Computed values

Calculations on Li4 Lu4 Na2 O9 (C2/m, no. 12) with hybrid DFT (HSE06) yield a calculated E_g of 4.72 eV.
With hybrid DFT (HSE06), we obtain for Mo1 O6 W1 (P-1, no. 2) a calculated E_g^dir of 2.85 eV and a calculated band gap in the presence of spin-orbit coupling of 2.84 eV.
Experimentally, Cu1 Ga1 O2 (R-3m) has a highest zone-centre phonon of 729 cm⁻¹ (rhombohedral delafossite, Raman spectroscopy). Calculations on Cu1 Ga1 O2 (R-3m, no. 166) with a learned potential, harmonic, on a structure that the potential relaxed and DFT didn't yield a lowest zone-center optical phonon frequency (MLIP, imaginary shown as negative) of 131 cm^-1, a maximum phonon frequency at Γ from a machine-learned interatomic potential (no NAC) of 753 cm^-1, a lowest vibrational wavenumber among modes that double the unit cell (machine-learned force field, negative when imaginary) of 48 cm^-1, a frequency of the most unstable phonon mode with a machine-learned interatomic potential (negative, or 0 if all modes are stable) of 0 cm^-1, a highest phonon frequency from a machine-learned interatomic potential of 796 cm^-1 and an average vibrational frequency calculated with a machine-learned force field of 361 cm^-1.
Calculations on K2NiF4-type Ba2SnO4 with hybrid DFT (HSE06) yield a calculated E_g^dir of 4.80 eV.
As measured, BiB3O6 (C2) has a band gap of 4.55 eV (single crystal). With hybrid DFT (HSE06), we obtain for BIBO (BiB3O6) a calculated E_g of 5.42 eV.
With r²SCAN+U, we obtain for a (10-11)-oriented Fe1 Lu1 Mg1 O4 surface (R3m, no. 160) (remark: may be polar) a surface energy per unit area of 1.23 J m⁻².
Calculations on As1 P1 Zn3 (I41/acd, no. 142) with r²SCAN+rVV10 yield a net magnetic moment μ of 0.00 μB/atom.
Calculations on Na2CuTiO4 (C2/m) with r²SCAN+U yield a maximum local moment m_max of 0.68 Bohr magnetons, a magnetization of 0.00 T and a FM stabilisation energy against the most favourable competing order of -0.6 meV per magnetic atom.
With hybrid DFT (HSE06), we obtain for CaHf2O5 (P21/c) a net magnetic moment μ of 0.00 μB/atom.
With derived from displacements and Berry phases for the dielectric response (r²SCAN), we obtain for B1 Cu1 F5 (P21/c, no. 14) a lowest polar transverse optical phonon frequency ω_TO of 113 cm^-1.
Calculations on Pt1 S4 Se4 Sn3 (P-3m1, no. 164) with hybrid DFT (HSE06) yield a calculated E_g^dir of 1.71 eV.
Calculations on Al1 La1 Na1 O6 Sb1 (R3, no. 146) with DD-r²SCANH with spin-orbit coupling yield a difference between the lowest direct and fundamental band gaps (E_dir − E_g) in DD-r2SCANH of 0.11 eV.
Calculations on TaBP2O9 (P2/c) with DFT (r2SCAN) yield a net magnetic moment μ of 0.00 μB/atom.
With DFT (r2SCAN), we obtain for Co3 Ga4 (Im-3m, no. 229) a ρ_calc of 8.35 g/cm³, a formation energy with respect to competing phases of 29 meV atom⁻¹, an atomization energy per atom of 3.81 eV/atom and an electronic DOS g(E_F) of 0.38 per eV per atom.
With DFT (r2SCAN), we obtain for As4 Ba1 Mg5 (P-3m1, no. 164) an atomic volume of 23.9 A^3/atom.
With hybrid DFT (HSE06), we obtain for O6 Ta2 V1 (P42/mnm, no. 136) a ΔE_f of -2.90 eV/atom.